Q: What does CAM-B3LYP give for a neutral Ge-on-Zn antisite (4-fold site) in Zn2GeSiN4 (space group Pm) (32-atom cell) (remark: doubtful)?
A: The theoretical widest gap near the Fermi level is 3.877 eV.

Task: estimate the HSE result for In7P2As2Sb3 (space group P1).
Answer: theoretical widest gap near the Fermi level 0.308 eV and theoretical gap between filled and empty levels 0.308 eV

Q: What does HSE give for a neutral Lu interstitial in Ra2LuSbO6 (space group Fm-3m) (30-atom cell)?
A: The theoretical widest gap near the Fermi level is 2.919 eV, the theoretical gap between filled and empty levels is 0.000 eV and the largest spin moment on one atom is 0.089 μB.

In experiments on undoped SiC (cubic 3C zincblende, F-43m), the band gap is 2.4 eV.
Q: What does r2SCAN+D3(BJ) give for S substituting for C in 3C-SiC (space group F-43m) (1 in 27)?
A: The theoretical widest gap near the Fermi level is 1.590 eV and the theoretical gap between filled and empty levels is 0.016 eV.

Task: estimate the HSE result for ordered AgGaS1.5Te0.5 (space group C2).
Answer: theoretical widest gap near the Fermi level 1.948 eV and theoretical gap between filled and empty levels 1.948 eV

Task: estimate the HSE result for Pb3CdSSe3 (space group P1).
Answer: theoretical widest gap near the Fermi level 1.247 eV and theoretical gap between filled and empty levels 1.247 eV

Q: What does HSE give for the Pb_In defect (6-fold site) in In2HfSe3 (space group P21/m) (on 1 of 8 sublattice sites)?
A: The theoretical widest gap near the Fermi level is 0.260 eV and the theoretical gap between filled and empty levels is 0.000 eV.

Q: What does GW (G0W0 from r2SCAN) give for a neutral Se-on-Te antisite in Rb4SeTe (space group R-3m) (24-atom cell)?
A: The theoretical widest gap near the Fermi level is 3.126 eV and the theoretical gap between filled and empty levels is 3.126 eV.